lithium gallate (space group P4mm); r2SCAN+rVV10; D_calc 3.494 g/cm³; average distance from each atom to its closest neighbor 1.882 Å; a-axis length 3.762 Å; lattice constant c 3.650 Å; ⟨d_NN⟩ (Li site, 4-fold coordination) 1.883 Å; vs measured: LiGaO2 (orthorhombic, Pna21): density 4.175 g/cm³
MgZn2O3 (space group P3m1), +1.5% biaxial strain in the (0001) plane, other dimensions held; rigid-ion Morse (force field); ΔE vs. the undeformed cell 5.197 meV/atom; mean in-plane stress σ_∥ (positive = tensile) 4.548 GPa
Ru3Rh (space group Pm-3m); PBEsol (remark: without LO-TO splitting); maximum zone-center phonon frequency (no LO-TO splitting) 181 1/cm
NiZnAl2 (space group P2_1/m), +2% biaxial strain in the (010) plane; PBE; electronic DOS in a window of about ±0.2 eV centered on the Fermi energy 0.308 states/eV per atom; ΔE vs. the undeformed cell 5.918 meV/atom; mean in-plane stress σ_∥ (positive = tensile) 3.662 GPa
Gd2O3 (space group Ia-3); PBEsol; a-axis length 10.72 Å; D_calc 7.816 g/cm³; average distance from each atom to its closest neighbor 2.280 Å; shortest interatomic distance involving Gd 2.277 Å; vs measured: a = 10.79 Å (diffraction), density 7630 kg/m³
CdPbS2 (space group P4/mmm), at 2 GPa; PBEsol; electronic DOS in a window of about ±0.2 eV centered on the Fermi energy 0.139 states/eV per atom
tungsten ditelluride, 2D form, +2% biaxial strain in its plane; MACE-MPA-0 (machine-learned potential) (remark: without LO-TO splitting); maximum zone-center phonon frequency (no LO-TO splitting) 229 1/cm
Bi4AsO4I (space group C2/m), +2.25% uniaxial strain along [100], other dimensions held; PBEsol; ΔE vs. the undeformed cell 3.304 meV/atom; σ_uniaxial (tensile > 0) 2.359 GPa